First-principles data

## rhombohedral ScCl3 (scandium chloride) (R-3)
MACE-MPA-0 (a learned potential that was trained on PBE), at its own relaxed structure and not DFT's results
volume: 30.0 Å³/atom
experiment: volume 26.11 Å³/atom (293 K, diffraction)

## PrH2 (Fm-3m)
rev-vdW-DF2 results
volume: 14.1 Å³/atom
experiment: volume 13.80 Å³/atom (diffraction)

## monoclinic Sn5Cu6 (C2/c)
optB88-vdW results
volume: 18.4 Å³/atom
experiment: volume 17.78 Å³/atom (diffraction)

## stannite Cu2CdSnSe4 (I-42m)
vdW-DF3-opt2 results
volume: 24.8 Å³/atom
experiment: volume 24.26 Å³/atom (diffraction)

## Ru2Ge3 (P-4c2)
MS2 results
volume: 14.9 Å³/atom
experiment: volume 14.76 Å³/atom (diffraction)

## Pr3Ga3Ge2O10S3 (P-62c)
HSEsol results
volume: 15.2 Å³/atom

## orthorhombic Bi2ZnB2O7 (bismuth zinc oxyborate) (Pba2)
vdW-DF-cx results
volume: 12.1 Å³/atom
experiment: volume 12.13 Å³/atom (293 K, diffraction)

## orthorhombic Ba3GeS5 (Pnma)
HSEsol results
volume: 26.8 Å³/atom
experiment: volume 27.49 Å³/atom (296 K, diffraction)

## Mn2SiO4 (Pnma)
r²SCAN+U results
volume: 11.6 Å³/atom
experiment: volume 11.62 Å³/atom (diffraction)

## 1:2 ordered perovskite barium magnesium tantalate
BLYP results
volume: 14.5 Å³/atom
experiment: volume 13.65 Å³/atom (diffraction)

## EuIG (europium iron garnet)
PBE results
volume: 12.3 Å³/atom
experiment: volume 12.20 Å³/atom (diffraction)

## γ-copper(I) bromide (F-43m)
B3LYP results
volume: 24.9 Å³/atom
experiment: volume 23.09 Å³/atom (diffraction)

## cubic PtAs2 (platinum diarsenide) (Pa-3)
MS2 results
volume: 17.6 Å³/atom
experiment: volume 17.70 Å³/atom (diffraction)

## CsCl-type cesium auride
PBE results
volume: 41.8 Å³/atom
experiment: volume 38.71 Å³/atom (diffraction)

## L21 GaFeCo2
rVV10 results
volume: 11.9 Å³/atom
experiment: volume 11.80 Å³/atom (diffraction)

## tetragonal InPS4 (I-4)
AM05 results
volume: 25.2 Å³/atom
experiment: volume 23.87 Å³/atom (diffraction)